Computed values

Te substituting for I in γ-CuI (F-43m) (1 in 16) was studied in DFT-PBE, where its substitution energy equals 0.44 eV.
ordered Sc0.5Al0.5N (P4/mmm) was studied in HSE03, where its calculated band gap equals 1.63 eV.
Within DFT-PBEsol, the (11-20) surface of ferroelectric LiNbO3 (R3c) (7.7 Å film) is found to have an electron affinity of 4.32 eV. As measured, LiNbO3 (R3c) has an electron affinity of 1.5 eV.
Within PET-OMat-S (machine-learned potential), Sn substituting for Al in PtCuAl4 (I422) (1 in 16) is found to have a substitution energy of 0.50 eV.
Within DFT-PBE, a (100) slab of ordered In0.5Ga0.5P (Pmn21) (6.0 Å thin film) is found to have an ionization energy of 5.53 eV.
Within PBE+D3(BJ), a sheet of monoclinic InSe (C2/m) (2 layers) is found to have an electron affinity of 3.96 eV. As measured, InSe (layered, R3m) has an electron affinity of 4.45 eV (few layers).
Th3FePt2Pb3 (P-6) was studied in DFT-r2SCAN, where its volume equals 23.6 Å³ per atom.
A (100) slab of LaNiBN (P4/nmm) (5.6 Å thin film) was studied in DFT (LDA), where its mean distance to the nearest neighbour equals 1.813 Å, its distance between the film's outermost nuclei equals 3.590 Å and its shortest distance between two atoms equals 1.369 Å.
TiW2VO8 (Cm) was studied in DFT-PBEsol, where its magnetic moment equals 0.08 μB per atom.
NbPO5 (P4/nmm) was studied in DFT-PBEsol, where its lattice constant a equals 6.451 Å and its lattice constant c equals 4.069 Å.
Within HSE03, neutral V_O (next to 1 Si) in Zr2GeSiO8 (I-4) (supercell of 24 atoms) is found to have a calculated widest gap near the Fermi level of 2.849 eV and a calculated gap between filled and empty levels of 2.849 eV.
A (010) slab of MgSb2 (P21/m) (10.1 Å thin film) was studied in DFT-PBEsol, where its density of states within about 0.2 eV of the Fermi level equals 0.540 states/eV per atom.
Within MACE-MPA-0 (machine-learned potential), Y3Ag2 (P4/mbm) (remark: without LO-TO splitting) is found to have a highest zone-center phonon of 125 cm⁻¹.
Ge5C3 (P-43m) was studied in revPBE, where its bulk modulus equals 116 GPa.
A (001)-oriented film of caesium iodide (CsI) (~8 Å thick, outermost Cs replaced by K) was studied in HSE03, where its electron affinity equals 1.77 eV.
Within PET-MAD-S 1.6 (machine-learned potential), Hg_Al in CsCl-type nickel monoaluminide (1 of 16 replaced) is found to have a substitution energy of 2.11 eV.
A (110) slab of aluminium (Al) (17.0 Å thin film) was studied in PET-OMat-S (machine-learned potential), where its surface energy equals 0.92 J/m². Experiment gives Al (Fm-3m) a mean surface energy of 1.1 J/m² (300 K, approximate).
Within DFT-PBEsol, S_Br in NaTiNBr (R3m) (S doping level: 25%) is found to have a density of states within about 0.4 eV of the Fermi level of 0.505 states/eV per atom, a spin polarisation near the Fermi level of 23.17 %, a net spin moment of the cell of 1.551 μB and a largest spin moment on one atom of 0.449 μB.
Within DFT-PBEsol, Si2CGe (R3m) is found to have a lattice constant a of 3.356 Å, a lattice constant c of 18.08 Å, a density of 3.976 g/cm³, a mean distance to the nearest neighbour of 2.026 Å and a shortest distance between two atoms of 1.904 Å.
A sheet of 4H-PbI2 (P63mc) (1 layer) was studied in DFT (LDA), where its electron effective mass equals 0.25 electron masses.
Within HSE06@PBE, a (010) slab of LiC (Immm) (7.2 Å thin film) is found to have an electron affinity of 3.21 eV.
Within PBE+rVV10L, a (110) slab of MoCrAl (I4mm) (10.8 Å thin film) (remark: doubtful) is found to have a calculated band gap of 0.00 eV.
Within DFT-PBEsol, anhydrous calcium sulfate (CaSO4) (F-43m) is found to have a calculated smallest direct gap of 5.179 eV.
A (010) slab of B33 ZrNi (5.0 Å thin film) was studied in DFT (LDA), where its work function equals 3.73 eV.